At the LDA level, the (001) face of Pd4Se (space group P-42_1c, tetragonal) (8.5 Å film) shows a vacuum work function of 5.13 eV.
According to r2SCAN+D3(BJ)-ATM+SOC, a substitutional Hf impurity at the Ti site (Hf_{Ti}) (next to 4 Li and 8 Ti) in Ti2AgLi (space group P4mm, tetragonal) (12.5% Hf) has an electronic DOS in a window of about ±0.4 eV centered on the Fermi energy of 0.520 states/eV per atom.
Experimentally, ZrO2 (P21/c) has a band gap of 5.5 eV. According to PBEsol, baddeleyite (ZrO2) has a theoretical largest E_g near the Fermi energy of 3.635 eV and a theoretical energy of the lowest unoccupied state relative to the highest occupied state of 3.635 eV.
According to HSE06, Na2LiS3 (space group Amm2, orthorhombic) (remark: doubtful: it includes the strain energy of another functional's geometry) has an energy relative to the composition-weighted average of NaS and LiS in their P-62m forms of 38.93 meV atom⁻¹.
At the SCAN level, a neutral missing Zr atom (V_{Zr}) in ordered Zr0.5Ti0.5S2 (space group P2_1/m, monoclinic) (24-atom cell) shows a theoretical largest E_g near the Fermi energy of 0.876 eV and a theoretical energy of the lowest unoccupied state relative to the highest occupied state of 0.876 eV.
According to HSE06, the (100) face of PbSnSe2 (space group P4/nmm, tetragonal) (6.5 Å film) has a theoretical smallest direct gap of 1.385 eV.
According to PBE0@PBE, an atomically thin sheet of ordered GeTe0.5Se0.5 (space group Pmc2_1, orthorhombic) (3 layers) (remark: doubtful) has an EA of 3.17 eV.
According to PET-MAD-S 1.6 (machine-learned potential), the (100) face of ordered InP0.2As0.8 (space group I-4m2, tetragonal) (8.6 Å film) has a specific surface energy of 0.59 J/m2.
According to rev-vdW-DF2, an atomically thin sheet of 2H-WTe2 (2 layers) has a cleavage energy E_cl of 0.38 J/m2.
At the rev-vdW-DF2 level, In substituting for Sn in TiSnTe4 (space group P3m1) (1 in 4) (remark: doubtful: it includes the strain energy of another functional's geometry) shows an energy of substitution of -0.24 eV.
At the PBE+D3(BJ) level, a sheet of Hf2ZrTi2S10 (space group C2) (2 layers) shows a mean distance to the closest neighbouring atom of 2.459 angstrom, a vertical distance between the top and bottom atoms of 8.603 angstrom and an average interlayer spacing of 5.690 angstrom.
According to PBE, YLuS3 (space group R32, rhombohedral) has a conduction-band effective mass of 0.93 m_e.
According to EAM (force field), Ta2MoCo (space group Fm-3m, cubic) has a mean atomic volume of 15.8 A^3/atom.
When CaO (Fm-3m) is measured, the electron affinity is 0.8 eV (approximate). According to r²SCAN, the (001) face of rock-salt CaO (7.2 Å film) has an EA of 0.89 eV.
According to PBE+D3(BJ), a substitutional Se impurity at the As site (Se_{As}) in InGa2AsSb2 (space group P3m1, trigonal) (1 in 4) has an electronic DOS in a window of about ±0.4 eV centered on the Fermi energy of 0.134 states/eV per atom.
According to PBE+D3(BJ), an atomically thin sheet of WMo2S6 (space group Cm, monoclinic) (2 layers) (remark: doubtful) has a valence band maximum below the vacuum level of 5.38 eV.
According to PBE, a (11-20) film of GaAlN2 (about 8 Å thick, with In for the outermost Ga) has a valence band maximum below the vacuum level of 5.17 eV.
According to PBEsol, the (111) face of L12 Au3Cu (11.5 Å film) (remark: doubtful) has an electronic DOS in a window of about ±0.2 eV centered on the Fermi energy of 0.409 states/eV per atom.
At the MACE-MPA-0+D3(BJ) (machine-learned potential) level, the (10-10) surface of 2H-SiC (space group P63mc) (13.3 Å film, hydrogen-capped) shows a surface energy referenced to the bulk and molecular H2 of -0.073 J/m2.
According to PBEsol, GaAlNAs (space group R3m, rhombohedral) has an a-axis lattice constant of 3.496 angstrom and a cell parameter along the c axis of 18.16 angstrom.
According to optB88-vdW, neutral antisite Se on the Sb sublattice (Se_{Sb}) in a sheet of ScSbSeTe2 (35-atom cell, from the pure elements) (remark: doubtful: it includes the strain energy of another functional's geometry) has an E_form of 0.97 eV.
According to PBE+D3(BJ), a sheet of Ge2P2Te (space group P-3m1) (1 layer) has a vacuum work function of 4.92 eV.
According to PBEsol, the (010) face of Li2ScBiS4 (space group C2/m, monoclinic) (7.6 Å film) has a mean distance to the closest neighbouring atom of 2.425 angstrom, a vertical distance between the film's topmost and bottommost nuclei of 5.881 angstrom and a minimum nearest-neighbour distance of 2.367 angstrom.
At the LDA level, an atomically thin sheet of MoSeTe (space group C2/m, monoclinic) (2 layers) shows a valence band maximum below the vacuum level of 5.15 eV.
When TaS2 (P63/mmc) is measured, the formation enthalpy is -354 kJ/mol, or -1.223 eV/atom (powder, Kubaschewski's thermochemical tables). According to PW91, 2H-TaS2 (remark: doubtful: it includes the strain energy of another functional's geometry) has a formation energy per atom of -1.06 eV atom⁻¹.
At the r²SCAN level, an atomically thin sheet of ordered Sn0.5Ge0.5O shows a conduction-band effective mass of 0.57 m_e.
Experiment gives LiAlSi2O6 (C2/c) a density of 3.184 g/cm³ (α-spodumene, single crystal, calculated from X-ray cell) and a = 9.465, b = 8.393, c = 5.219 Å (single crystal, single-crystal XRD at ambient pressure, on the paper's own axes). At the PBE level, α-LiAlSi2O6 shows a ρ_calc of 3.071 g cm⁻³, a mean distance to the closest neighbouring atom of 1.695 angstrom, an a-axis lattice constant of 9.634 angstrom, a cell parameter along the b axis of 8.469 angstrom, a cell parameter along the c axis of 5.274 angstrom and a conventional unit cell angle β of 110.7 deg.
According to PBEsol, a neutral missing Ti atom (V_{Ti}) (next to 12 Co, 2 Ti and 2 W) in Ti2NbWCo8 (space group Pmm2, orthorhombic) (24-atom cell) has an electronic DOS in a window of about ±0.4 eV centered on the Fermi energy of 1.451 states/eV per atom and a highest spin magnetic moment among all atomic sites of 0.005 Bohr magnetons.
At the HSE06 level, a substitutional Al impurity at the Si site (Al_{Si}) (site 2 of 2) in ordered Ge0.5Si2.5N4 (space group I-4, tetragonal) (10% Al) shows a theoretical largest E_g near the Fermi energy of 4.557 eV, a theoretical energy of the lowest unoccupied state relative to the highest occupied state of 0.000 eV, a cell spin magnetic moment of 1 Bohr magnetons and a highest spin magnetic moment among all atomic sites of 0.071 Bohr magnetons.
According to PBE, a neutral missing P atom (V_{P}) (site 1 of 3) in ordered AlP0.5As0.5 (space group Cm, monoclinic) (36-atom cell, from the pure elements) (remark: doubtful) has an E_form of 4.17 eV.
At the PBEsol level, the (110) surface of Cd3SeS2 (space group Cmc21) (12.6 Å film) shows a theoretical smallest direct gap of 1.512 eV.
According to LDA, the (110) face of chalcopyrite CuInSe2 (8.2 Å film) (remark: doubtful: it includes the strain energy of another functional's geometry) has a specific surface energy of 0.56 J/m2.